Calculated properties

compound	symmetry	method	remark	calculated VBM–CBM gap [eV]	experiment
LaLuSc2Te6	Cmc21	HSE	-	1.18	-
chalcopyrite CuAlS₂	-	DD-r²SCANH with spin-orbit coupling	-	3.53	band gap 3.6 eV (chalcopyrite)
PdSe₅	#148	HSE	-	1.92	-
ordered W₀.₅Mo₀.₅Se₂	#187	HSE	-	1.37	W0.5Mo0.5Se2 (monolayer, P63/mmc): optical gap 1.57 eV (monolayer, 300 K, photoluminescence)
TiSeO₄	#33	HSE	-	3.90	-
Sn₄Sb₃	#166	rev-vdW-DF2	-	0.00	-
SnGe5Si4	P21	HSE	-	0.90	-
YHf₃N₅	#63	r²SCAN	-	0.60	-
Th3P4-type Th₃Sb₄	-	r²SCANh	-	0.53	-
ordered BeSe₀.₅S₀.₅	#115	HSE	-	3.38	-
YNbO₄	#13	HSE	-	4.97	YNbO4 (C2/c): optical gap 4.1 eV (absorbance spectrum)
BeSiS₃	#21	HSE	-	3.24	-
HgGa₂O₄	#227	HSE	-	2.18	-
CaMg5Ta2O2N6	Pc	r²SCAN	-	2.24	-
RbMoF₄	#14	r²SCAN	-	2.67	-
CaO₂	#15	HSE	-	5.19	-
Sn₃W₂O₉	#198	r²SCAN	-	3.69	-
Mg₂SnO₄	#65	r²SCAN+rVV10	-	3.78	-
ordered SnAs₁.₅P₀.₅	#8	HSE	-	1.43	-
Cd2AsI	I-42d	HSE06+D3	-	1.56	-
NaBaCaGaS₄	#82	r²SCAN	-	3.38	-
CsReO₄	#62	PBE0	-	7.09	-
SrCuPF	#129	r²SCAN	-	0.00	-
DyTa₇O₁₉	#188	HSE	4f levels left out	4.84	-